Computed values

| compound | space group | case | theory | remark | result | experimental value |
|---|---|---|---|---|---|---|
| Ru2NiAl3 | P-3m1 | - | r2SCAN | - | unit-cell parameter a 4.165 Å; c 5.080 Å; ρ_calc 7.436 g cm⁻³; ⟨dNN⟩ 2.521 Å; smallest first-neighbour distance of nickel 2.540 Å; longest Ni–neighbour distance in the first coordination sphere 2.554 Å | - |
| Y2CBr2 | R-3m | - | HSE06+D3 | - | unit-cell parameter a 3.740 Å; c 29.62 Å; ρ_calc 4.856 g cm⁻³; ⟨dNN⟩ 2.674 Å; smallest first-neighbour distance of bromine 2.886 Å; longest Br–neighbour distance in the first coordination sphere 2.886 Å | a = 3.755, c = 29.125 Å (3-layer polytype) |
| ScGaAl2N4 | Cmmm | at 16 GPa | r2SCAN | - | unit-cell parameter a 5.841 Å; lattice parameter b 8.272 Å; c 2.945 Å; ρ_calc 5.244 g cm⁻³; ⟨dNN⟩ 2.050 Å; smallest first-neighbour distance of gallium 2.024 Å | - |
| Zr2RuSi2 | Immm | +1% uniaxial deformation along [001] | r2SCAN | - | unit-cell parameter a 3.829 Å; lattice parameter b 5.269 Å; c 8.338 Å; ρ_calc 6.706 g cm⁻³; ⟨dNN⟩ 2.566 Å; smallest first-neighbour distance of silicon 2.390 Å | - |
| Cd3In3P3Se2S | Cm | at 1 GPa | HSE06 | - | unit-cell parameter a 7.252 Å; lattice parameter b 12.56 Å; c 7.322 Å; ρ_calc 5.087 g cm⁻³; ⟨dNN⟩ 2.551 Å; smallest first-neighbour distance of cadmium 2.532 Å | - |
| Cd5Hg3S8 | P3m1 | - | r2SCAN | - | unit-cell parameter a 4.176 Å; c 27.16 Å; ρ_calc 5.748 g cm⁻³; ⟨dNN⟩ 2.551 Å | - |
| ZrTiGeSi3 | C2 | - | r2SCAN | - | unit-cell parameter a 4.999 Å; lattice parameter b 8.589 Å; c 5.065 Å; ρ_calc 5.193 g cm⁻³; ⟨dNN⟩ 2.615 Å; Zr–neighbour distance averaged over the 10 closest atoms 2.789 Å | - |
| Si2CGe | P63mc | -2.25% equibiaxial strain in (0001) | r2SCAN | - | unit-cell parameter a 3.382 Å; c 11.87 Å; ρ_calc 3.979 g cm⁻³; ⟨dNN⟩ 2.025 Å; smallest first-neighbour distance of silicon 1.913 Å; longest Si–neighbour distance in the first coordination sphere 2.026 Å | - |
| Li2BaGeO4 | I-42m | - | r2SCAN | - | unit-cell parameter a 5.392 Å; c 7.150 Å; ρ_calc 4.598 g cm⁻³; ⟨dNN⟩ 1.958 Å | - |
| In2C3N6 | C2/m | +3% uniaxial deformation along [100] | HSE06 | - | unit-cell parameter a 13.89 Å; lattice parameter b 3.583 Å; c 5.206 Å; ρ_calc 4.485 g cm⁻³; ⟨dNN⟩ 1.380 Å; smallest first-neighbour distance of carbon 1.181 Å | - |
| Mg2BN2Br | C2/c | under 8 GPa pressure | r2SCAN | - | unit-cell parameter a 9.078 Å; lattice parameter b 6.586 Å; c 6.044 Å; ρ_calc 3.363 g cm⁻³; ⟨dNN⟩ 1.773 Å; smallest first-neighbour distance of boron 1.322 Å | Mg2BN2Br (C2/c): a = 9.151, b = 6.621, c = 6.476 Å (powder diffraction, on the paper's own axes); Mg2BN2Br (monoclinic) at ambient pressure: density = 3.004 g/cm³ (powder, X-ray density) |
| MnZnGe | P4/nmm | - | r2SCAN | not the ground state | unit-cell parameter a 3.981 Å; c 5.958 Å; ρ_calc 6.786 g cm⁻³; ⟨dNN⟩ 2.512 Å | - |